Simulation summary

ZnSnSe2 (R3m), nanosheet, number of layers: 2 by DFT-LDA => electron effective mass m* 0.40 m₀
(11-20)-oriented α-Li3N surface, 12.6-Å-thick slab by PET-MAD-S 1.6 (machine-learned potential) => E_surf 0.89 J m-2
(0001)-oriented Ni4MgS6 surface (R-3), 16.0-Å-thick slab by MACE-MPA-0 (machine-learned potential) => E_surf 0.90 J m-2
Heusler InCu2Sc (Fm-3m), lead on the indium site (Pb_In), 1 out of 8 by DFT (PBE) => near-Fermi-level density of states (DOS, window half-width ≈ 0.4 eV) 0.344 states/eV per atom
Si3GeSn2 (Cm) by DFT (PBEsol) (remark: doubtful: it includes the strain energy of another functional's geometry) => formation enthalpy 0.11 eV atom⁻¹
L10 PdPt, iron on the platinum site (Fe_Pt), 25% Fe doping, -0.75% biaxial strain in the (001) plane by DFT (PBE) => near-Fermi-level density of states (DOS, window half-width ≈ 0.4 eV) 1.279 states/eV per atom, spin polarization P close to the Fermi level -27.67 %, total magnetization of the cell 4.944 μB, maximum local spin moment 3.341 μB
ε-GaSe, germanium on the gallium site (Ge_Ga) (site 1 of 2), 1 out of 16 by PBEsol+D3(BJ) (remark: doubtful: it includes the strain energy of another functional's geometry) => substitution energy E_sub 1.53 eV
SiO2 (Cc) by Vashishta (force field) => volume per atom 14.4 A^3/atom [experiment: volume = 14.74 Å³/atom (diffraction)]
Sn2Pd2TaSc (R3m) by DFT (PBE) (remark: without LO-TO splitting) => highest phonon wavenumber at q = 0 (without LO–TO splitting) 219 cm-1
(100)-oriented CrNbC surface (P4/nmm), 4.6-Å-thick slab by r2SCAN meta-GGA (remark: doubtful) => E_vac − EF 3.93 eV
beta-Si3N4 (P63/m), (0001) surface, 7.3 Å film by DFT-LDA => IP 6.06 eV
Sn2TiZrBa4O12 (I4/mmm) by r2SCAN meta-GGA => volume per atom 14.0 A^3/atom